r²SCAN run on hexagonal iron germanide in P6/mmm, uniaxial strain ∥ [1-100]: -3.6% finished: length of lattice vector a = 4.871 angstrom, cell length c = 4.125 angstrom, calculated density = 7.371 g/cc, ⟨dNN⟩ = 2.456 angstrom, shortest bond length from Fe to its first coordination sphere = 2.435 angstrom, maximum first-shell bond length around iron = 2.529 angstrom [experimental value: unstrained FeGe (P6/mmm): a = 5.002, c = 4.055 Å]
PBEsol run on Al3P2As in Imm2 finished: volume per atom = 21 A^3/atom
HSE06 run on In3BN2P2 in P-4m2, +0.75% biaxial strain in the (001) plane finished: volume per atom = 17 A^3/atom
PET-OMat-S (machine-learned potential) run on CsSbO2 in C2/c finished: volume per atom = 26 A^3/atom